vdW-DF2 run on Na2CaSbH (P4/mmm, #123) finished: mean atomic volume = 23 Å³/atom
PBEsol run on BaSnF6 (R-3m, #166), -1% uniaxial strain along [11-20] finished: mean atomic volume = 15 Å³/atom
PET-OMat-S (machine-learned potential) run on rock-salt ZrO (Fm-3m, #225) finished: mean atomic volume = 12 Å³/atom [measured: volume = 12.33 Å³/atom (diffraction)]
MS-B86bl run on ordered Mg0.75Zn0.25O (Cmmm, #65), at 2 GPa finished: mean atomic volume = 10 Å³/atom
SevenNet-0 (machine-learned potential) run on CdAl2O4 (Pnma) finished: mean atomic volume = 10 Å³/atom
PET-OMAD-S+D3(BJ) (machine-learned potential) run on BaCaZnBi2 (Cmc21, #36) finished: mean atomic volume = 30 Å³/atom
AM05 run on Mg3Pt2Au (P4/mmm) finished: mean atomic volume = 16 Å³/atom
r²SCAN run on RhCu2In (P4/mmm, #123), +1.2% uniaxial strain along [001] finished: mean atomic volume = 14 Å³/atom
r²SCAN run on Cd2ZnS3 (P63mc, #186) finished: mean atomic volume = 23 Å³/atom
LDA run on W2MoSi6 (C222, #21) finished: mean atomic volume = 13 Å³/atom
PET-OMat-S (machine-learned potential) run on GaAl2AsN2 (P3m1) finished: mean atomic volume = 14 Å³/atom
r2SCAN+SOC run on Li7TaO6 (R3, #146), -2.25% biaxial strain in the (11-20) plane finished: mean atomic volume = 9 Å³/atom
PBEsol run on Cs2PdF6 (P-3m1, #164), at 10 GPa finished: mean atomic volume = 15 Å³/atom [measured: Cs2PdF6 (Fm-3m) at ambient pressure: volume = 20.25 Å³/atom (diffraction)]
PBEsol run on BC8 Si, at 8 GPa finished: mean atomic volume = 17 Å³/atom [measured: Si (Ia-3) at ambient pressure: volume = 18.26 Å³/atom (diffraction)]
PBEsol run on Lu4SnC2Bi (P-6m2) finished: mean atomic volume = 20 Å³/atom
PET-OMAD-S (machine-learned potential) run on pilsenite (Bi4Te3) (R-3m) finished: mean atomic volume = 34 Å³/atom [measured: volume = 34.22 Å³/atom (diffraction)]
r2SCAN+D3(BJ)-ATM run on BaO (P63mc, #186) finished: mean atomic volume = 24 Å³/atom
LDA run on Ta8Si3Ge (P422) finished: mean atomic volume = 16 Å³/atom
PBEsol run on Be2HgZnSe4 (P3m1) finished: mean atomic volume = 21 Å³/atom
r²SCAN run on Sn5SSe2Te2 (R3m, #160) finished: mean atomic volume = 29 Å³/atom
r²SCAN run on NaLiCl2 (Amm2) finished: mean atomic volume = 24 Å³/atom
PBEsol run on BaCaAg2Zn2 (P-3m1, #164) finished: mean atomic volume = 24 Å³/atom
PET-OMat-S (machine-learned potential) run on CsZnSbCl6 (P312, #149) finished: mean atomic volume = 35 Å³/atom
r2SCAN+rVV10 run on LaZr2CoIr (Cmcm, #63) finished: mean atomic volume = 21 Å³/atom